At the SevenNet-0 (machine-learned potential) level, Mg$_{2}$ZnO$_{3}$ (I4/mmm) (-1.6% (001) biaxial strain) shows a volume of 9.7 Å³ per atom.
According to GFN1-xTB (tight binding), C$_{3}$Si (P3m1) has a volume of 8.3 Å³ per atom.
At the PW91 level, L12 ZrRh$_{3}$ (Pm-3m) shows a volume of 15.5 Å³ per atom. Experimentally, ZrRh3 (Pm-3m) has a volume of 15.14 Å³/atom (diffraction).
At the PET-OMat-S (machine-learned potential) level, Ga$_{2}$B$_{2}$N$_{3}$As (Pmm2) shows a volume of 12.5 Å³ per atom.